Calculated properties

| Formula | Space group | System | Functional | Remark | Result | experiment |
|---|---|---|---|---|---|---|
| triclinic ordered Zn0.5Cd0.5SnP1.5As0.5 | P1 | - | r2SCAN | without LO-TO splitting | highest optical phonon frequency at Γ 342 1/cm | - |
| CaLa2Ru | R-3m | - | HSE06 | - | minimum optical phonon frequency ω_min at the Γ point (imaginary modes negative) 14.80 1/cm | - |
| zinc-blende BP | - | -1% biaxial strain in the (110) plane | PET-OMat-S (machine-learned potential) | - | strain energy per atom 2.885 meV atom⁻¹; average in-plane stress (tensile positive) -4.052 GPa | - |
| triclinic ordered In0.5Al0.5S | P-1 | - | PET-OMat-S+D3(BJ) (machine-learned potential) | - | V/N 23.2 Å3/atom | - |
| hexagonal CsBeSb | P-6m2 | - | HSE06 | - | theoretical direct band gap 1.410 eV; directionally averaged hole effective mass (harmonic mean) 0.300 m₀ | - |
| Zr2NbTaN4 | Pmm2 | - | PBEsol | - | D(E) averaged from about 0.2 eV below to about 0.2 eV above EF 0.414 states/eV per atom; G_Hill 166.3 GPa; polycrystalline Young's modulus (Hill) 421.7 GPa; Voigt-Reuss-Hill Poisson ratio ν_VRH 0.268; longitudinal sound speed in the polycrystalline material 7.387 km s⁻¹; vt (polycrystal) 4.159 km s⁻¹ | - |
| rhombohedral LaCoH6 | R-3m | - | PBE0 | - | theoretical band-gap energy 3.84 eV | - |
| monoclinic BiSbTe2I2 | Pm | - | vdW-DF3-opt2 | - | theoretical direct band gap 0.941 eV | - |
| monoclinic LiO2 | P2_1/c | - | r2SCAN | - | V/N 9.6 Å3/atom | LiO2 (Fm-3m): volume = 8.59 Å³/atom (diffraction) |
| delafossite AgInO2 | R-3m | - | r2SCAN | without LO-TO splitting | highest optical phonon frequency at Γ 612 1/cm | highest zone-centre phonon = 614 cm⁻¹ (3-layer polytype, powder, Raman) |
| hexagonal Zr4InC2S | P-6m2 | - | SevenNet-0 (machine-learned potential) | - | minimum optical phonon frequency ω_min at the Γ point (imaginary modes negative) 55.35 1/cm | - |
| monoclinic ordered Sc0.375In0.375Ga0.25N | P2/m | -1.2% biaxial strain in the (010) plane | r2SCAN | - | V/N 11.2 Å3/atom | - |